Task: estimate the r2SCAN+U result for CuNiO₂ (copper nickel oxide) in #12 (remark: the magnetic order is undecided).
Answer: largest local moment 1.63 μ_B, magnetic polarization J 0.00 T, Fermi-level spin polarization magnitude 0.00 % and energy of the lowest non-ferromagnetic order relative to the ferromagnetic state -115 meV per magnetic atom

Q: What does r2SCAN meta-GGA give for Cr₃SiTe₃ in #166?
A: The largest local moment is 3.37 μ_B, the magnetic polarization J is 0.25 T, the Fermi-level spin polarization magnitude is 27 % and the energy of the lowest non-ferromagnetic order relative to the ferromagnetic state is -60 meV per magnetic atom.

Task: estimate the r2SCAN meta-GGA result for Ti₂V₃N₅ (titanium vanadium nitride) in #12.
Answer: largest local moment 1.30 μ_B

Q: What does r2SCAN meta-GGA give for NiPd₃Te (nickel palladium telluride) in #139?
A: The largest local moment is 1.16 μ_B, the magnetic polarization J is 0.19 T, the Fermi-level spin polarization magnitude is 35 % and the energy of the lowest non-ferromagnetic order relative to the ferromagnetic state is 6.9 meV per magnetic atom.

Q: What does r2SCAN+rVV10 give for AgBiRuO₄ (silver bismuth ruthenium oxide) in #2?
A: The largest local moment is 1.33 μ_B, the magnetic polarization J is 0.02 T, the Fermi-level spin polarization magnitude is 5 % and the energy of the lowest non-ferromagnetic order relative to the ferromagnetic state is -137 meV per magnetic atom.

Task: estimate the r2SCAN+U+rVV10 result for BiNi3O6 in R-3.
Answer: largest local moment 1.70 μ_B, magnetic polarization J 0.11 T and energy of the lowest non-ferromagnetic order relative to the ferromagnetic state -12 meV per magnetic atom

Task: estimate the r2SCAN meta-GGA result for intermetallic V₄CrRh in #129.
Answer: largest local moment 1.61 μ_B, magnetic polarization J 0.09 T and Fermi-level spin polarization magnitude 42 %

Q: What does r2SCAN+rVV10 give for Mn₃Te₂Cl₄ in #14?
A: The largest local moment is 4.33 μ_B, the magnetic polarization J is 0.00 T and the energy of the lowest non-ferromagnetic order relative to the ferromagnetic state is -66 meV per magnetic atom.

Task: estimate the r2SCAN+rVV10 result for Co₅SiP₂ in #129 (remark: the magnetic order is undecided).
Answer: largest local moment 0.37 μ_B, magnetic polarization J 0.01 T, Fermi-level spin polarization magnitude 5 % and energy of the lowest non-ferromagnetic order relative to the ferromagnetic state -3 meV per magnetic atom

Q: What does r2SCAN meta-GGA give for Mg₃IrO₆ (magnesium iridium oxide) in #148 (remark: the magnetic order is undecided)?
A: The largest local moment is 1.12 μ_B and the magnetic polarization J is 0.00 T.

Q: What does r2SCAN+U give for Ba₂BiCoO₅ (barium bismuth cobalt oxide) in #4?
A: The largest local moment is 2.72 μ_B, the magnetic polarization J is 0.00 T and the energy of the lowest non-ferromagnetic order relative to the ferromagnetic state is -4 meV per magnetic atom.

Q: What does r2SCAN+U give for CoSc₂ZrO₆ (cobalt scandium zirconium oxide) in #146?
A: The largest local moment is 2.61 μ_B, the magnetic polarization J is 0.00 T and the energy of the lowest non-ferromagnetic order relative to the ferromagnetic state is -1 meV per magnetic atom.

Q: What does r2SCAN meta-GGA give for orthorhombic perovskite TcSrO₃ in #62?
A: The largest local moment is 1.49 μ_B, the magnetic polarization J is 0.00 T and the energy of the lowest non-ferromagnetic order relative to the ferromagnetic state is -349 meV per magnetic atom.
In the lab, it shows an ordered moment of 1.9 μB (perovskite, powder, for Tc, earlier experiment).

Q: What does r2SCAN+U+rVV10 give for La₂CoSnO₆ (lanthanum cobalt tin oxide) in #14?
A: The largest local moment is 2.55 μ_B, the magnetic polarization J is 0.00 T and the energy of the lowest non-ferromagnetic order relative to the ferromagnetic state is -65.8 meV per magnetic atom.

Q: What does r2SCAN+U give for Lu4FeSbO10 in Pm?
A: The largest local moment is 3.84 μ_B and the energy of the lowest non-ferromagnetic order relative to the ferromagnetic state is -125 meV per magnetic atom.

Task: estimate the r2SCAN+rVV10 result for CrRuO5 in Pnma.
Answer: largest local moment 0.55 μ_B, magnetic polarization J 0.00 T, Fermi-level spin polarization magnitude 0.00 % and energy of the lowest non-ferromagnetic order relative to the ferromagnetic state -44 meV per magnetic atom

Task: estimate the r2SCAN meta-GGA result for TiVMn3Sn in P3m1.
Answer: largest local moment 3.28 μ_B, magnetic polarization J 0.69 T and Fermi-level spin polarization magnitude 25 %

Task: estimate the r2SCAN meta-GGA result for Fe₂ZnGeN₄ in #166.
Answer: largest local moment 3.21 μ_B, magnetic polarization J 0.00 T and energy of the lowest non-ferromagnetic order relative to the ferromagnetic state -544 meV per magnetic atom

Task: estimate the r2SCAN+U+rVV10 result for FeTiSnO6 in P21.
Answer: largest local moment 3.87 μ_B, magnetic polarization J 0.06 T and energy of the lowest non-ferromagnetic order relative to the ferromagnetic state -124 meV per magnetic atom

Q: What does r2SCAN meta-GGA give for Ti₂Al₇ZnCu₁₀Se₂₀ in #82 (remark: the magnetic order is undecided)?
A: The largest local moment is 0.49 μ_B, the magnetic polarization J is 0.01 T, the Fermi-level spin polarization magnitude is 100 % and the energy of the lowest non-ferromagnetic order relative to the ferromagnetic state is 0.0 meV per magnetic atom.

Task: estimate the r2SCAN meta-GGA result for Sc₄B₃Bi in #187.
Answer: largest local moment 0.53 μ_B, magnetic polarization J 0.00 T, Fermi-level spin polarization magnitude 0.00 % and energy of the lowest non-ferromagnetic order relative to the ferromagnetic state -18 meV per magnetic atom

Task: estimate the r2SCAN meta-GGA result for K4LiMn3H12 in Im-3m.
Answer: largest local moment 3.47 μ_B, magnetic polarization J 0.00 T, Fermi-level spin polarization magnitude 0.00 % and energy of the lowest non-ferromagnetic order relative to the ferromagnetic state -7.8 meV per magnetic atom

Task: estimate the r2SCAN meta-GGA result for CaNi₅N₄ (calcium nickel nitride) in #25.
Answer: largest local moment 0.85 μ_B, magnetic polarization J 0.10 T, Fermi-level spin polarization magnitude 29 % and energy of the lowest non-ferromagnetic order relative to the ferromagnetic state -10 meV per magnetic atom

Q: What does r2SCAN+rVV10 give for Ta₄TiSe₂S₆ in #194?
A: The largest local moment is 0.61 μ_B, the magnetic polarization J is 0.00 T, the Fermi-level spin polarization magnitude is 0.00 % and the energy of the lowest non-ferromagnetic order relative to the ferromagnetic state is -7 meV per magnetic atom.

Q: What does r2SCAN meta-GGA give for Fe3AlC in R-3m?
A: The largest local moment is 2.13 μ_B, the magnetic polarization J is 0.00 T, the Fermi-level spin polarization magnitude is 0.00 % and the energy of the lowest non-ferromagnetic order relative to the ferromagnetic state is -82.3 meV per magnetic atom.

Task: estimate the r2SCAN+rVV10 result for Mn2VS4 in P-1.
Answer: largest local moment 4.15 μ_B, magnetic polarization J 0.00 T and energy of the lowest non-ferromagnetic order relative to the ferromagnetic state -76 meV per magnetic atom

Task: estimate the r2SCAN meta-GGA result for intermetallic VFe₄Co in #123.
Answer: largest local moment 2.96 μ_B, magnetic polarization J 1.71 T and Fermi-level spin polarization magnitude 22 %

Q: What does r2SCAN+rVV10 give for RbN in C2/m?
A: The largest local moment is 0.13 μ_B, the magnetic polarization J is 0.00 T, the Fermi-level spin polarization magnitude is 0.00 % and the energy of the lowest non-ferromagnetic order relative to the ferromagnetic state is -10 meV per magnetic atom.

Q: What does r2SCAN meta-GGA give for MoMn2C in Cmcm?
A: The largest local moment is 2.41 μ_B, the magnetic polarization J is 0.00 T, the Fermi-level spin polarization magnitude is 0.00 % and the energy of the lowest non-ferromagnetic order relative to the ferromagnetic state is -80 meV per magnetic atom.

Q: What does r2SCAN meta-GGA give for Y₄Ge (yttrium germanide) in #14 (remark: the magnetic order is undecided)?
A: The largest local moment is 0.40 μ_B, the magnetic polarization J is 0.14 T and the Fermi-level spin polarization magnitude is 5 %.

Task: estimate the r2SCAN+U result for Y₂CuO₄ (yttrium copper oxide) in #139.
Answer: largest local moment 0.57 μ_B, magnetic polarization J 0.00 T and energy of the lowest non-ferromagnetic order relative to the ferromagnetic state -171 meV per magnetic atom

Task: estimate the r2SCAN meta-GGA result for BaCu4O5 in Pmma.
Answer: largest local moment 0.58 μ_B and magnetic polarization J 0.00 T